Simulation summary

WMoSe6 (P4/mmm)
functional: r2SCAN meta-GGA
remark: doubtful
average DOS within approximately ±0.2 eV of the Fermi level: 0.655 states/eV per atom

TaNbMo₃ (Cm, monoclinic), -2% uniaxial strain along [010]
functional: rev-vdW-DF2
average DOS within approximately ±0.2 eV of the Fermi level: 0.524 states/eV per atom
strain-induced change in total energy: 6.928 meV per atom
stress along the uniaxial loading direction (positive for tension): -6.950 GPa

TaHf₂NbGe₄ (Pmmm, orthorhombic), +2.4% biaxial strain in the (001) plane
functional: DFT (PBEsol)
average DOS within approximately ±0.2 eV of the Fermi level: 0.512 states/eV per atom
strain-induced change in total energy: 10.28 meV per atom
half-trace of the in-plane stress tensor (compression negative): 4.107 GPa

ordered AlP₀.₅As₀.₅ (R3̄m, rhombohedral)
functional: DFT-LDA
average DOS within approximately ±0.2 eV of the Fermi level: 0.325 states/eV per atom
mean Fermi speed: 7.164 10⁵ m/s

CoAuSn₄ (C2/m, monoclinic)
functional: WC
average DOS within approximately ±0.2 eV of the Fermi level: 0.587 states/eV per atom
spin polarization near the Fermi level: -3.02 %
largest atomic spin magnetic moment: 0.609 μB

ScCd2 (Fd-3m), on the lattice of ScAl2
functional: r2SCAN meta-GGA
average DOS within approximately ±0.2 eV of the Fermi level: 0.931 states/eV per atom

GeSSe (C2/m, monoclinic)
functional: PBE+D3(BJ)
average DOS within approximately ±0.2 eV of the Fermi level: 0.119 states/eV per atom

TiMoTe4 (P-6m2), +2.4% biaxial strain in the (0001) plane, other dimensions held
functional: r2SCAN+SOC
average DOS within approximately ±0.2 eV of the Fermi level: 0.252 states/eV per atom

SrGa₂In₂ (Imm2, orthorhombic), -0.8% biaxial strain in the (010) plane
functional: PBE+D3(BJ)
average DOS within approximately ±0.2 eV of the Fermi level: 0.314 states/eV per atom

V (Im-3m)
functional: DFT (PBEsol)
average DOS within approximately ±0.2 eV of the Fermi level: 1.706 states/eV per atom
mean Fermi speed: 4.094 10⁵ m/s
G_VRH: 37.42 GPa
isotropic Young's modulus in the Voigt–Reuss–Hill (VRH) scheme: 105.6 GPa
C44: 23.25 GPa
aggregate shear-wave velocity V_S: 2.393 km/s
lab value: shear modulus = 48.1 GPa (ultrasonic), Young's modulus = 124 GPa, C44 = 42.6 GPa (bcc, 298 K), transverse speed of sound = 2.8 km/s

IrAu (Pm3̄m, cubic)
functional: DFT (PBEsol)
average DOS within approximately ±0.2 eV of the Fermi level: 1.578 states/eV per atom
mean Fermi speed: 3.610 10⁵ m/s
ħω_p (directional average): 7.341 eV
bulk resistivity × MFP, directional mean: 4.834 10⁻¹⁶ Ω m²

NbP (Pnma, orthorhombic), on the lattice of WP
functional: r2SCAN meta-GGA
average DOS within approximately ±0.2 eV of the Fermi level: 0.295 states/eV per atom

2H-Ag
functional: r2SCAN meta-GGA
average DOS within approximately ±0.2 eV of the Fermi level: 0.271 states/eV per atom
mean Fermi speed: 14.15 10⁵ m/s

YHfC₄ (Pmmm, orthorhombic), +1% biaxial strain in the (001) plane
functional: r2SCAN meta-GGA
average DOS within approximately ±0.2 eV of the Fermi level: 0.194 states/eV per atom

Bi (Pmma, orthorhombic), started as Pmma
functional: r2SCAN+D3(BJ)
remark: doubtful
average DOS within approximately ±0.2 eV of the Fermi level: 0.503 states/eV per atom

Cd₃SSeTe (P3m1, trigonal)
functional: rSCAN
average DOS within approximately ±0.2 eV of the Fermi level: 0.155 states/eV per atom